- Cr₃TeI₇ in P3m1: HSE06 calculated lowest direct bandgap 1.65 eV
- cesium germanium iodide (CsGeI₃) in R3m: HSE06 calculated lowest direct bandgap 1.03 eV, D_calc 4.62 g/cm^3, energy above the lowest-energy combination of other phases -18 meV atom⁻¹ [measured: band gap 1.6 eV]